First-principles data

compound	space group	system	theory	result	measured
GeSi4C5	P3m1	in the SnSi4C5 lattice	GFN1-xTB (tight binding)	calculated band gap E_g 2.30 eV	-
LaLuAl2O6	I-42m	+1% biaxial strain in the (001) plane	PBEsol	m_e* 0.74 m_0	-
Al4Se3S	P3m1	(0001) in-plane biaxial strain of +1.5%	PBE+D3(BJ)	calculated direct band gap 1.865 eV	-
PtNi3Al4	Pm	uniaxial ε_[010] = +3%, ε_⊥ = 0	PBE	density of states within about 0.2 eV of the Fermi energy 0.374 states/eV per atom; strain energy E_s 9.210 meV per atom; axial stress under uniaxial loading (tensile positive) 7.341 GPa	-
wurtzite silicon carbide	-	hexagonal wurtzite as starting point	SevenNet-l3i5+D3(BJ) (machine-learned potential)	Voigt–Reuss–Hill shear modulus 122.7 GPa; Young's modulus (Voigt–Reuss–Hill average) 311.1 GPa; second-order elastic constant C11 401.4 GPa; second-order elastic constant C12 161.8 GPa; second-order elastic constant C13 103.9 GPa; second-order elastic constant C33 469.3 GPa	SiC (phase not stated): Young's modulus = 420 GPa (297 K, CVD); SiC (α, P63mc): shear modulus = 197 GPa
Ba2ZrTiO6	Pmm2	+1.5% uniaxial strain along [001], other dimensions held	HSE06	calculated band gap E_g 3.88 eV	unstrained Ba2ZrTiO6 (alloy, Pm-3m): band gap = 3.3 eV (diffuse reflectance)
Cd2AsI	R3m	-	PBE+D3(BJ)	formation energy from the elements -0.27 eV atom⁻¹	-
RuIr3Sn4	R3	-	PBE	DOS(E_F) 0.748 states/eV per atom	-
WMoS3Se	P3m1	(0001) in-plane biaxial strain of -1%	MACE-MPA-0+D3(BJ) (machine-learned potential)	strain energy E_s 3.481 meV per atom; mean in-plane stress σ_∥ (positive = tensile) -3.091 GPa	-
RuNi	P4/mmm	-	r2SCAN	a 2.577 angstrom; c-axis lattice parameter 3.638 angstrom; calculated density 10.98 g/cm^3; ⟨d_NN⟩ 2.575 angstrom; minimum distance from Ni to its nearest neighbors 2.575 angstrom; longest Ni bond length in the first coordination shell 2.577 angstrom	-
AuZn2	Fm-3m	in the AuAl2 lattice	revPBE	density of states within about 0.2 eV of the Fermi energy 0.358 states/eV per atom; mean magnitude of the group velocity on the Fermi surface 11.41 10⁵ m/s	-
Cs4ClBr3	Cmmm	biaxially strained by -1.5% in the (001) plane, cell otherwise fixed	PBE+D4	m_e* 0.32 m_0	-